Compound & Symmetry & Case & experimental value & Method & Remark & Result \\
\hline
La2RuOs3 & R-3m & - & - & r2SCAN+rVV10 & - & formation enthalpy -0.1 eV atom⁻¹ \\
ordered In$_{0.5}$Ga$_{0.5}$S & P6$_{3}$mc & - & - & TASK & - & calculated smallest vertical gap minus fundamental gap at the TASK level 0.00 eV \\
HfB$_{2}$O$_{5}$ & Pmn2$_{1}$ & - & - & r2SCAN meta-GGA & - & cell volume per atom 9 Å^3/atom \\
Li$_{4}$Ag$_{2}$Te$_{3}$(01-11) surface & P-3m1 & - & - & r2SCAN+D4 & - & E$_{surf}$ 0.3 J/m^2 \\
Li$_{2}$Ca$_{6}$Sc$_{4}$O$_{11}$ & P-3m1 & - & - & r2SCAN meta-GGA & - & minimum plasma energy over polarizations 0.65 eV; ω$_{p}$,mid/ω$_{p}$,max (principal values) 1; solar absorptance of a flat surface 68 %; luminous transmittance in daylight (200 nm film) 12 %; localised surface plasmon Q factor (−ε$_{1}$/ε$_{2}$) for 555 nm light 0.00; optical reflectivity at a wavelength of 555 nm 6 % \\
SrYTi$_{2}$O$_{6}$ & Pmn2$_{1}$ & - & - & r2SCAN meta-GGA & - & maximum local magnetic moment 0.36 Bohr magnetons; magnetization 0.10 T; magnitude of the spin polarization at the Fermi level 98 %; energy advantage of parallel spin alignment over the best alternative arrangement 18 meV per magnetic atom \\
CuAsTeSe & P2$_{1}$/c & temperature: 300 & - & r2SCAN+rVV10 & - & κ$_{L}$ along c at 300 K (r2SCAN-BTE) 3.57 W/(m K) \\
Mo$_{2}$O$_{3}$(PO$_{4}$)$_{2}$ & Fmm2 & - & - & r2SCAN+U & - & density 3.48 g/cm³; E$_{compound}$ − E$_{competing}$ phases 21 meV per atom \\
TiW$_{2}$Re & Pmma & - & - & r2SCAN, with independent particles & - & 365 nm k value of the film 2.93; film n at 365 nm 3.66 \\
Ag$_{3}$Ga$_{3}$Te$_{2}$O$_{12}$ & Ia-3d & temperature: 300 & - & Boltzmann equation in PET-MAD, on a structure that the potential relaxed and DFT didn't & - & relative coherence contribution to the lattice thermal conductivity at 300 K (BTE, machine-learned potential) 22.00 %; relative contribution of four-phonon processes to the scattering of heat-carrying modes at 300 K, from the Boltzmann transport equation with a machine-learned potential 5.0 %; MFP below which phonons contribute 50% of κ$_{lat}$ at 300 K (ML potential, BTE) 56.3 nm; a-axis lattice thermal conductivity at 300 K (BTE, machine-learned potential) 2.60 W/(m K); MLIP-BTE κ$_{l}$ ∥ b at 300 K 2.60 W/(m K); c-axis phonon thermal conductivity κ$_{ph}$ at T = 300 K (Boltzmann transport equation, MLFF) 2.60 W/(m K) \\
FeZn(110) surface & P4/mmm & - & - & r2SCAN meta-GGA & - & E$_{surf}$ 1.9 J/m^2 \\
Ag$_{3}$Au$_{3}$Ge$_{10}$P$_{12}$(0001) surface & R3m & - & - & r2SCAN+rVV10 & may be polar & E$_{surf}$ 1.1 J/m^2 \\
CuBeSi$_{3}$As$_{5}$(032) surface & P1 & - & - & r2SCAN meta-GGA & may be polar & E$_{surf}$ 0.9 J/m^2 \\
NaTeO$_{3}$ & R3 & - & - & r2SCAN meta-GGA & - & bulk modulus B$_{0}$ 87 GPa \\
ordered BeTe$_{0.25}$Se$_{0.75}$ & P-43m & temperature: 300, grain: 20 & - & r2SCAN+rVV10 & - & κ$_{L}$ along c at 300 K (r2SCAN-BTE) 49.63 W/(m K) \\
Th$_{2}$Pt$_{4}$InSn & P-3m1 & - & - & r2SCAN meta-GGA & - & bulk modulus B$_{0}$ 148 GPa \\
HgGa$_{2}$Te$_{2}$ & P-3m1 & - & - & r2SCAN+rVV10 & - & cell volume per atom 32 Å^3/atom \\
BONH2 & P-1 & (011) surface & - & r2SCAN+rVV10 & - & E$_{surf}$ 0.2 J/m^2 \\
Ti$_{2}$Mo$_{2}$C$_{3}$(001) surface & C2/m & - & - & r2SCAN meta-GGA & - & E$_{surf}$ 2.6 J/m^2 \\
CuAu-ordered GaAlN2 & P-4m2 & - & - & r2SCAN meta-GGA & - & cell volume per atom 11 Å^3/atom \\
ordered PbSn$_{0.5}$Ge$_{0.5}$Te$_{2}$ & Cm & temperature: 300 & - & derived from AMSET without the carriers' screening of phonons (r2SCAN's bands fitted to HSE06's, with spin-orbit coupling), and from the phonons' Boltzmann equation (r2SCAN+rVV10) & - & dimensionless figure of merit at 600 K, optimised over electron concentration, with the phonon thermal conductivity scaled from 300 K 1.38 \\
Be$_{2}$SiC$_{2}$ & P-4m2 & - & - & r2SCAN meta-GGA & - & density 2.87 g/cm³; E$_{compound}$ − E$_{competing}$ phases 241 meV per atom; cohesive energy of the solid 5.55 eV atom⁻¹ \\
Rh$_{3}$SbS$_{6}$(2-1-13) surface & R3 & - & - & r2SCAN meta-GGA & - & E$_{surf}$ 0.7 J/m^2 \\
α-Al2O3 & R-3c & - & band gap 9.0 eV (α (corundum), approximate value) & DD-RSH-CAM & - & calculated bandgap 10.1 eV \\
NaAl(CN2)2 & C2/m & - & - & B3LYP & - & magnetic moment 0.0 μB/atom \\
γ′-V2O5 & Pnma & - & V2O5 (Pmmn): highest zone-centre phonon 992 cm⁻¹ (Raman spectroscopy) & r2SCAN+U & without LO-TO splitting & ω$_{max}$(Γ) 1084 cm-1 \\
ordered BeTe$_{0.8}$S$_{0.2}$ & P2$_{1}$ & - & - & r2SCAN+rVV10 & - & density 4.74 g/cm³; E$_{compound}$ − E$_{competing}$ phases 42 meV per atom; cohesive energy of the solid 3.83 eV atom⁻¹ \\
Li$_{7}$MgCu$_{4}$Ge$_{4}$ & P-43m & - & - & r2SCAN+rVV10 & - & bulk modulus B$_{0}$ 71 GPa \\
K$_{5}$CuO$_{2}$(O$_{2}$) & Cc & - & - & r2SCAN+U & - & density 2.50 g/cm³ \\
MoAlGe & P3$_{2}$12 & - & - & Meep, on r2SCAN & - & polarization extinction ratio (PER) of the wire grid at 365 nm 52.9 dB; WGP transmittance at 365 nm 59 % \\
BeAl$_{4}$ & I4/m & spin-orbit: if heavy & - & r2SCAN meta-GGA & - & 300 K resistivity of 8-nm-wide square nanowires from r2SCAN, corrected for spin-orbit interaction where applicable 11.1 micro-ohm cm \\
Rb$_{3}$AsTe$_{3}$(20-1) surface & C2/c & - & - & r2SCAN+rVV10 & - & E$_{surf}$ 0.3 J/m^2 \\